monoclinic gallium trichloride (C2/m) | r2SCAN0 | volume: 31.1 Å³ per atom [experiment: volume 29.31 Å³/atom (diffraction)]
monoclinic gallium telluride (C2/m) | B3LYP (remark: it relaxed far from the starting structure) | volume: 47.6 Å³ per atom [experiment: volume 29.94 Å³/atom (diffraction)]
alpha-beryllium bromide | PET-MAD (a learned potential that was trained on r2SCAN), at its own relaxed structure and not DFT's | volume: 28.5 Å³ per atom [experiment: volume 26.77 Å³/atom (diffraction)]
D024 TiPd3 (P6_3/mmc) | SCAN | volume: 14.6 Å³ per atom [experiment: TiPd3 (Pm-3m): volume 13.94 Å³/atom (diffraction)]
tetragonal TmAu2 (I4/mmm) | r2SCAN0 | volume: 19.8 Å³ per atom [experiment: volume 19.69 Å³/atom (diffraction)]
cubic potassium fluoride (Fm-3m) | vdW-DF2 | volume: 19.6 Å³ per atom [experiment: volume 19.11 Å³/atom (diffraction)]
rutile-type manganese(II) fluoride | MS2 | volume: 13.2 Å³ per atom [experiment: volume 13.11 Å³/atom (diffraction)]
tetragonal lanthanum copper oxytelluride (P4/nmm) | AM05 | volume: 19.7 Å³ per atom
monoclinic Bi2Hg3S2Cl8 (C2/m) | vdW-DF3-opt2 | volume: 26.7 Å³ per atom [experiment: volume 26.40 Å³/atom (293 K, diffraction)]
cubic Pd2ZrGa (Fm-3m) | revTPSS | volume: 16.2 Å³ per atom
B19 TiPd (Pmma) | rVV10 | volume: 16.0 Å³ per atom [experiment: TiPd (Pm-3m): volume 16.08 Å³/atom (diffraction)]
orthorhombic Cs2CdGe3Se8 (P2_12_12_1) | vdW-DF3-opt2 | volume: 30.6 Å³ per atom [experiment: volume 31.10 Å³/atom (293 K, diffraction)]
cubic Ni2MnIn (Fm-3m) | r2SCANh | volume: 14.0 Å³ per atom [experiment: volume 13.96 Å³/atom (diffraction)]
alpha-indium(I) chloride (P2_13) | r2SCAN+rVV10 | volume: 28.0 Å³ per atom [experiment: volume 29.56 Å³/atom (diffraction)]
ZrSe3 (P21/m) | OFR2 | volume: 24.1 Å³ per atom [experiment: volume 23.89 Å³/atom (diffraction)]
Na2Ti2As2O (I4/mmm) | BLYP | volume: 18.9 Å³ per atom